Calculated properties

When LuTi2Ga4 [I4/mmm] (+3.6% uniaxial strain along [001], other dimensions held) is calculated with r²SCAN (remark: without LO-TO splitting), the highest optical phonon frequency at Γ is 279 cm⁻¹.
When Hf₂NbSb [P4/mmm, #123] is calculated with GGA-PBEsol (remark: without LO-TO splitting), the highest optical phonon frequency at Γ is 205 cm⁻¹.
We ran GGA-PBEsol on Co3Si [P63/mmc] (-1.2% uniaxial strain along [0001]) (remark: without LO-TO splitting) and found that its highest optical phonon frequency at Γ is 391 cm⁻¹.
We ran GGA-PBEsol on CaSb₂ [Cmcm, #63] (remark: without LO-TO splitting) and found that its highest optical phonon frequency at Γ is 194 cm⁻¹.
We ran PET-MAD-S 1.6 (machine-learned potential) on Cr₂Co [Fd3̄m, #227] (-1% biaxial strain parallel to (111)) (remark: without LO-TO splitting) and found that its highest optical phonon frequency at Γ is 422 cm⁻¹.
When Hg₄Cd₃Se₂Te₅ [R3m, #160] is calculated with BEEF-vdW (remark: without LO-TO splitting), the highest optical phonon frequency at Γ is 165 cm⁻¹.
When Rb₂PdH₆ [Fm3̄m, #225] ([110] axis strained uniaxially by -0.8%) is calculated with r²SCAN (remark: without LO-TO splitting), the highest optical phonon frequency at Γ is 1968 cm⁻¹.
When Zr₂VIn₃ [R3̄m, #166] (fixed Zr₂VAl₃ cell) is calculated with PET-OMat-S (machine-learned potential) (remark: without LO-TO splitting), the highest optical phonon frequency at Γ is 413 cm⁻¹.
When TiP₂O₆F₂ [P3̄, #147] is calculated with rVV10 (remark: without LO-TO splitting), the highest optical phonon frequency at Γ is 1082 cm⁻¹.
We ran r²SCAN on MgHg4Te5 [I-4m2] (remark: without LO-TO splitting) and found that its highest optical phonon frequency at Γ is 259 cm⁻¹.
We ran r²SCAN on WPd3 [I4/mmm] (at 10 GPa) (remark: without LO-TO splitting) and found that its highest optical phonon frequency at Γ is 244 cm⁻¹.
When LaMnSbO6 [P312] (-3% biaxial strain in the (10-10) plane, other dimensions held) is calculated with MACE-MPA-0 (machine-learned potential) (remark: without LO-TO splitting), the highest optical phonon frequency at Γ is 709 cm⁻¹.
We ran r²SCAN on SrAl₂GaSi [I4mm, #107] (remark: without LO-TO splitting) and found that its highest optical phonon frequency at Γ is 332 cm⁻¹.
We ran GGA-PBEsol on TaO [R3̄m, #166] (fixed VO cell) (remark: without LO-TO splitting) and found that its highest optical phonon frequency at Γ is 717 cm⁻¹.
When Na₂GeBr₂Cl₂ [Cmmm, #65] is calculated with r²SCAN (remark: without LO-TO splitting), the highest optical phonon frequency at Γ is 211 cm⁻¹.
We ran PET-OMAD-S (machine-learned potential) on Rb₃NaI₈ [Cm, #8] (remark: without LO-TO splitting) and found that its highest optical phonon frequency at Γ is 160 cm⁻¹.
We ran GGA-PBEsol on zincblende MgTe (remark: without LO-TO splitting) and found that its highest optical phonon frequency at Γ is 238 cm⁻¹. As measured, MgTe (phase not stated) has a zone-centre TO phonon of 235 cm⁻¹ (300 K, Raman spectroscopy).
When CsRb₃K₂As₂ [P3m1, #156] (P = 3 GPa) is calculated with PET-OMAD-S (machine-learned potential) (remark: without LO-TO splitting), the highest optical phonon frequency at Γ is 165 cm⁻¹.
We ran MACE-MPA-0 (machine-learned potential) on SrO₃ [Aea2, #41] (remark: doubtful: it relaxed to a cell whose proportions differ from the given one's by over 8%; without LO-TO splitting) and found that its highest optical phonon frequency at Γ is 863 cm⁻¹.
When B1 InN (under +2.25% shear between [110] and [001]) is calculated with HSE (remark: without LO-TO splitting), the highest optical phonon frequency at Γ is 280 cm⁻¹. Experimentally, InN (F-43m) has a highest zone-centre phonon of 457 cm⁻¹ (film, Raman scattering).
We ran GGA-PBEsol on Ti₂Pt₂Pd₂InAl [P4̄m2, #115] (remark: without LO-TO splitting) and found that its highest optical phonon frequency at Γ is 308 cm⁻¹.
We ran r²SCAN on quartz-type GeO₂ (remark: without LO-TO splitting) and found that its highest optical phonon frequency at Γ is 944 cm⁻¹. When GeO2 (P3121) is measured, the highest zone-centre phonon is 960 cm⁻¹ (Raman).
When Ni₂CoIn₃ [Cmmm, #65] is calculated with GGA-PBEsol (remark: without LO-TO splitting), the highest optical phonon frequency at Γ is 259 cm⁻¹.
When Ti3Sn [Pm-3m] (+0.5% uniaxial strain along [111]) is calculated with HSE (remark: without LO-TO splitting), the highest optical phonon frequency at Γ is 260 cm⁻¹.
We ran r²SCAN on Ti₃Ir₂NiAl₃ [P6̄2m, #189] (+3% biaxial strain parallel to (0001)) (remark: without LO-TO splitting) and found that its highest optical phonon frequency at Γ is 346 cm⁻¹.
We ran GGA-PBEsol on Ba₂InO₃F [P4/nmm, #129] (remark: without LO-TO splitting) and found that its highest optical phonon frequency at Γ is 579 cm⁻¹.
We ran SevenNet-0 (machine-learned potential) on LaTlO₃ [P6₃/mmc, #194] (remark: without LO-TO splitting) and found that its highest optical phonon frequency at Γ is 500 cm⁻¹.
When Fr₄ZnAs₂ [R3̄m, #166] (fixed Fr₄ZnP₂ cell) is calculated with HISS+SOC (remark: without LO-TO splitting), the highest optical phonon frequency at Γ is 340 cm⁻¹.
When CaBiO₂Cl [P2₁/m, #11] is calculated with r²SCAN (remark: without LO-TO splitting), the highest optical phonon frequency at Γ is 593 cm⁻¹.
We ran r²SCAN on Rb₄HClBr₂ [P2/m, #10] ([001] axis strained uniaxially by -2%) (remark: without LO-TO splitting) and found that its highest optical phonon frequency at Γ is 464 cm⁻¹.
We ran r²SCAN on V₂B₃ [Cmcm, #63] (+2% biaxial strain in (001), no Poisson relaxation) (remark: without LO-TO splitting) and found that its highest optical phonon frequency at Γ is 902 cm⁻¹.
We ran PET-MAD-S 1.6 (machine-learned potential) on LiAuAl₂S₄ [I4̄, #82] (remark: without LO-TO splitting) and found that its highest optical phonon frequency at Γ is 441 cm⁻¹.